First-principles data

Crystal, Symmetry, System, Functional, Remark, Calculated energy band gap [eV], experiment
trigonal Al₂AsP, "P3m1, trigonal", "(112̄0) face, t_film = 3.9 Å", HSE06@PBE, -, 2.88, -
wurtzite GaN, P63mc, "(10-10) surface, 11.0 Å film", DFT (PBE), -, 1.72, "bulk GaN (2H, P63mc): band gap = 3.39 eV (300 K)"
Y3BiO4S2, Amm2, -, HSEsol, -, 3.23, -
CuCo2S4, Fd-3m, -, DFT (LDA), -, 0.00, "band gap = 0 eV (a metal, no gap)"
Al2CS, R3m, "(11-20) surface, 3.5 Å film", DFT (LDA), -, 1.95, -
BaClBr, P4/nmm, "(100) surface, 9.9 Å film", SCAN, -, 5.35, -
Sn2S3Se, Cm, "sheet, 3 layers", r2SCAN+D3(BJ), -, 1.21, -
InGaO₃ II, -, -, HSE06@PBE, -, 3.15, "InGaO3 (β-Ga2O3 type, C2/m): band gap = 3.3 eV (approximate)"
tetragonal hafnium titanate, "I4₁md, tetragonal", "(110) face, t_film = 4.7 Å", HSEsol, -, 5.49, "HfTiO4 (orthorhombic, Pbcn): optical gap = 3.42 eV (film, annealed, indirect allowed transition, XPS Hf:Ti 0.38:0.62, optical absorption)"
monoclinic Ge₂BiSb₃Te₈, "Pm, monoclinic", -, HSE06@PBE, "doubtful: the step to a band edge, which was taken from another method's bands, may not hold here", 0.44, -
cubic Si₇Ge, "P4̄3m, cubic", -, hybrid DFT (HSE06), -, 0.94, -
rhombohedral CdZnSSe, "R3m, rhombohedral", "(112̄0) face, t_film = 8.1 Å", PBE0@PBE, -, 3.47, "Cd0.5Zn0.5S0.5Se0.5 (wurtzite, P63mc): band gap = 2.43 eV (film, 300 K, optical transmission)"
PdSe, P63/mmc, -, BLYP, -, 0.00, PdSe (P42/m): band gap = 0.2 eV (thermal gap)
monoclinic NiFe intermetallic, "C2/m, monoclinic", "(001) face, t_film = 12.8 Å", DFT (r2SCAN), -, 0.00, -
monoclinic SnCN₂H₅I₂Br, "Pm, monoclinic", -, GLLB-SC, -, 0.92, -
LaRhSi3, I4mm, "(100) surface, 8.5 Å film", optB88-vdW, -, 0.00, "bulk LaRhSi3 (tI10 (BaNiSn3 type), I4mm): band gap = 0 eV (a metal, no gap)"
cesium hexachlorogermanate, -, "(111) thin film, film thickness ~11 Å", hybrid DFT (HSE06), -, 3.66, -
hexagonal TiCu intermetallic, "P6̄m2, hexagonal", "(112̄0) face, t_film = 6.8 Å", BLYP, -, 0.00, -
trigonal GaBP₂, "P3m1, trigonal", "(112̄0) face, t_film = 7.0 Å", HSE06@PBE, -, 1.68, -
monoclinic SnGe₃O₈, "P2, monoclinic", -, GW (G0W0@PBE), -, 3.36, -
CdZnTe2, R3m, "(11-20) surface, 6.6 Å film", RPBE, -, 1.78, -
rhombohedral GeBi₂Te₄, "R3̄m, rhombohedral", "freestanding sheet, thickness 1 layer", hybrid DFT (HSE06), -, 1.39, "bulk GeBi2Te4 (trigonal, R-3m): band gap = 0.19 eV"
orthorhombic RuSeTe, "Pmn2₁, orthorhombic", "(100) face, t_film = 9.9 Å", RPBE, doubtful: the gap is so narrow that the bands may be crossed or inverted, 0.04, -
BiSbSeTe2, R3m, -, RPBE+D3, -, 0.22, -
monoclinic lithium hafnium molybdenum oxide (Li₂HfMoO₆), "C2, monoclinic", -, DFT (PBE), -, 2.65, -
rhombohedral Pb₂SSe, "R3m, rhombohedral", "(112̄0) face, t_film = 4.2 Å", DFT (LDA), -, 1.53, "bulk PbS0.5Se0.5 (alloy, Fm-3m): band gap = 0.33 eV (300 K)"
orthorhombic Ti₃Sn, -, "(001) face, t_film = 4.7 Å", DFT (PBEsol), -, 0.00, -
anatase hafnium oxide, "I4₁/amd, tetragonal", "(100) face, t_film = 7.9 Å", PBE0@PBE, -, 6.79, bulk HfO2 (phase not stated): band gap = 5.68 eV (approximate value)
hexagonal As₂Si₃O₉, "P6₃/m, hexagonal", "freestanding sheet, 2-layer-thick film", hybrid DFT (HSE06), -, 6.55, -
monoclinic HfSnS₂Se₂, "Cm, monoclinic", "freestanding sheet, thickness 1 layer", PBE+D3(BJ), -, 0.00, -
SiO2, -, "(0001) film, about 7 Å thick, with S for the outermost O", HSE06@PBE, -, 4.20, -
delafossite YCuO₂, "R3̄m, rhombohedral", "(112̄0) face, t_film = 7.0 Å", DFT (PBEsol), -, 2.11, bulk YCuO2 (phase not stated): optical gap = 3.5 eV